Calculated properties

With DFT-PBEsol, we obtain for ordered Sn₀.₂₅Si₀.₂₅Ge₀.₅ (R3m, no. 160) an average volume per atom of 25 Å³/atom.

With DFT-r2SCAN, we obtain for Mo₂Ti₂CN (I4̄m2, no. 119) an average volume per atom of 13 Å³/atom.

Calculations on KI (Pm-3m) with PET-MAD-S 1.6+D3(BJ) (machine-learned potential) yield an average volume per atom of 38 Å³/atom. When KI (Fm-3m) is measured, the volume is 43.78 Å³/atom (diffraction).

Calculations on ordered Hg₀.₅Zn₀.₅Se (P3m1, no. 156) with PET-OMAD-S (machine-learned potential) yield an average volume per atom of 25 Å³/atom.

With DFT-r2SCAN, we obtain for AlIn₂Sb₃ (P3m1, no. 156) an average volume per atom of 33 Å³/atom.

With DFT (LDA), we obtain for chromium(III) phosphide (P6₃/mmc, no. 194) an average volume per atom of 12 Å³/atom. Experiment gives CrP (Pnma) a volume of 12.47 Å³/atom (diffraction).

With SevenNet-0 (machine-learned potential), we obtain for rock-salt ZnO (Fm-3m) an average volume per atom of 10 Å³/atom. Experimentally, ZnO (P63mc) has a volume of 11.90 Å³/atom (293 K, diffraction).

With DFT-PBEsol, we obtain for Ag3Al4 (C2/m) an average volume per atom of 16 Å³/atom.

Calculations on ordered Sn₀.₅Si₀.₅O₂ (C222₁, no. 20) with DFT-PBE yield an average volume per atom of 18 Å³/atom.

With SevenNet-0 (machine-learned potential), we obtain for NiRuGeSi (P2₁/m, no. 11) an average volume per atom of 14 Å³/atom.

With DFT-PBEsol, we obtain for Cs2PbGeIBr5 (I4mm) an average volume per atom of 38 Å³/atom.

With PBE+D3(BJ), we obtain for WNbTaS₆ (Cm, no. 8) an average volume per atom of 18 Å³/atom.

With DFT-PBE, we obtain for Ti6BSi2 (P-62m) an average volume per atom of 15 Å³/atom. When it is measured, the volume is 14.86 Å³/atom (diffraction).

Calculations on AlAg (R3̄m, no. 166) with PET-OMAD-S (machine-learned potential) yield an average volume per atom of 16 Å³/atom.

Calculations on AuW₃ (Fm3̄m, no. 225) with DFT-PBE yield an average volume per atom of 17 Å³/atom.

With MEAM (force field), we obtain for PtNi (R3̄m, no. 166) an average volume per atom of 13 Å³/atom.